Computed values

| crystal | space group | system | experiment | functional | result |
|---|---|---|---|---|---|
| AgInW2O8 (silver indium tungsten oxide) | P2/c, #13 | - | AgInW2O8 (P2/c): band gap 3.12 eV (nanostructure, UV-vis diffuse reflectance) | r2SCAN meta-GGA | calculated energy gap 2.4 eV |
| TaNb2B4 (tantalum niobium boride) | Immm, #71 | - | - | r2SCAN meta-GGA | magnetic moment 0.0 μ_B/atom |
| Ge7MoTe16 | C2, #5 | - | - | r2SCANh | magnetic moment 0.0 μ_B/atom |
| La3Ir2 intermetallic | R-3, #148 | dilute Cd solute | - | r2SCAN meta-GGA | E_sol(Cd) -0.66 eV; cadmium solution energy E_sol at saturation -0.26 eV; Cd impurity relaxation volume Ω_rel -2.4 Å3; binding energy between a vacancy and a solute Cd atom 0.03 eV |